Computed values

| Formula | Symmetry | System | Method | Remark | Result | measured |
|---|---|---|---|---|---|---|
| rhombohedral InCsBr3 | R-3, rhombohedral | - | LDA | doubtful: it includes the strain energy of another functional's geometry | ΔE_f -1.62 eV per atom | - |
| tetragonal YBaSe2F | P4/mmm, tetragonal | V_Y^{0} defect, 30-atom host supercell | r2SCAN | - | maximum change in position of a host atom 1.049 Å | - |
| tetragonal SnInRh2 | I4/mmm, tetragonal | - | SCAN+rVV10 | - | average volume per atom 16.4 Å^3/atom | - |
| 2H-GaP | - | Co_Ga defect, 1 out of 18 | PBEsol | doubtful: it includes the strain energy of another functional's geometry | substitutional energy 1.74 eV | - |
| rhombohedral IrSc6O12 | R-3, rhombohedral | - | r2SCAN | - | bulk modulus 178 GPa | - |
| trigonal Mo2Ta2CN | P-3m1, trigonal | - | revTPSS | - | density of electronic states g(E) within roughly 0.4 eV on either side of the Fermi level 0.566 states/eV per atom | - |
| (100)-oriented orthorhombic Ga3Mn2Ti surface | Cmmm, orthorhombic | 5.7 Å thick | PBEsol | doubtful | work function Φ 4.40 eV | - |
| C14 TiCr2 | P63/mmc | Si substituting for Cr (6-fold site), 1 in 24 | HSE06 | - | density of electronic states g(E) within roughly 0.4 eV on either side of the Fermi level 0.479 states/eV per atom | - |
| Zr2Co12P7 | P-6 | Te substituting for P (site 1 of 3), 1 in 14 | PBEsol | - | lattice parameter a 8.911 Å; lattice constant c 3.499 Å; average bond length at the dopant site (3 nearest neighbors) 2.324 Å; change in average atomic volume 2.291 % | - |
| monoclinic Ag3TeS3 | P2_1/m, monoclinic | Te_Ag^{0} defect (5-fold site), 28-atom simulation cell, with respect to the elemental phases | LDA | doubtful: it includes the strain energy of another functional's geometry | defect formation enthalpy ΔH_f 0.14 eV | - |
| Ti2InS | R3m | neutral In vacancy, 28-atom cell | r2SCAN | - | density of electronic states g(E) within roughly 0.4 eV on either side of the Fermi level 0.797 states/eV per atom | - |
| (010)-oriented orthorhombic Ta5ZrC6 surface | Cmmm, orthorhombic | 6.7 Å thick | PBEsol | - | density of electronic states g(E) within roughly 0.2 eV on either side of the Fermi level 0.353 states/eV per atom | - |
| (010)-oriented orthorhombic K2BC3N3 surface | Fdd2, orthorhombic | 13.3 Å thick | LDA | - | calculated bandgap 2.36 eV | - |
| Y2GaSi2 | P4/mbm | Cu substituting for Ga, 1 in 6 | MS-PBEl | - | density of electronic states g(E) within roughly 0.4 eV on either side of the Fermi level 0.346 states/eV per atom | - |
| (10-10)-oriented hexagonal Hg2U surface | P6/mmm, hexagonal | 8.8 Å thick | HSEsol | - | calculated bandgap 0.00 eV | - |
| (10-10)-oriented hexagonal Zn6Pt3Ba2 surface | P-62m, hexagonal | 6.8 Å thick | PBEsol | - | surface energy γ 0.76 J m⁻² | - |
| (001)-oriented tetragonal Zr2O surface | P4_2/mnm, tetragonal | 9.8 Å thick | HSE06 | - | density of electronic states g(E) within roughly 0.2 eV on either side of the Fermi level 0.517 states/eV per atom | - |
| In2Se | P-3m1 | (11-20) surface, 8.1 Å film | PBEsol | - | work function Φ 4.08 eV | - |
| monoclinic NbTa3TiC5 | Cm, monoclinic | - | optB88-vdW | - | density of electronic states g(E) within roughly 0.4 eV on either side of the Fermi level 0.306 states/eV per atom | - |
| monoclinic BaO6Br2 | C2/c, monoclinic | - | PBEsol | - | ΔE_f -0.83 eV per atom | formation enthalpy -752.7 kJ/mol (compiled standard thermochemical table) |
| (110)-oriented tetragonal Ni2PtRu surface | P4/mmm, tetragonal | 5.6 Å thick | WC | doubtful | density of electronic states g(E) within roughly 0.2 eV on either side of the Fermi level 1.510 states/eV per atom | - |
| tetragonal NbSiSe | P4/nmm, tetragonal | V_Nb^{0} defect, 48-atom simulation cell, with respect to the elemental phases | r2SCAN+SOC | doubtful: it includes the strain energy of another functional's geometry | defect formation enthalpy ΔH_f 2.49 eV | - |
| (010)-oriented orthorhombic TiRb2F5 surface | Immm, orthorhombic | 12.6 Å thick | HSE06 | doubtful | CBM depth below vacuum 2.46 eV | - |
| cubic ZrCa6Se8 | Fm-3m, cubic | Zr_Ca^{0} defect, 30-atom host supercell | r2SCAN+D3(BJ) | doubtful: the moment doesn't fit the electron count, so bands are partly filled on this k-mesh | net spin magnetization integrated over the cell 1.579 Bohr magnetons; largest local spin magnetic moment μ_spin 0.732 Bohr magnetons | - |
| orthorhombic CuCa2O3 | Immm, orthorhombic | P_O defect (next to 2 Cu), 1 out of 15 | LDA | doubtful: it includes the strain energy of another functional's geometry | substitutional energy 7.10 eV | - |
| tetragonal PtRuTa2 | I4/mmm, tetragonal | Fe_Ru defect, 1 out of 8 | PET-OMat-S (machine-learned potential) | - | substitutional energy 0.70 eV | - |
| Hf2VCN2 | P3m1 | Zr substituting for Hf (next to 6 N), 1 in 8 | SevenNet-0 (machine-learned potential) | - | substitutional energy 0.26 eV | - |
| Rb2LiIrH6 | P-3m1 | (11-20) surface, 11.8 Å film | revTPSS | - | CBM depth below vacuum 1.45 eV | - |
| orthorhombic GaMg2SbN4 | Pmc2_1, orthorhombic | - | HSE06 | - | calculated bandgap 2.08 eV | - |
| (100)-oriented tetragonal FeRuLaSi2 surface | I-4m2, tetragonal | 6.2 Å thick | r2SCAN | - | magnetization M 0.48 Bohr magnetons per atom | - |
| monoclinic Ta6Hf2Si3Ge | C2, monoclinic | - | r2SCAN | - | mean interatomic distance between silicon and its 10 nearest neighbouring atoms 2.644 Å; mean interatomic distance between germanium and its 10 nearest neighbouring atoms 2.674 Å | - |
| rhombohedral BiAu2AgCa4 | R-3m, rhombohedral | - | HSE06 | - | ΔE_f -0.68 eV per atom | - |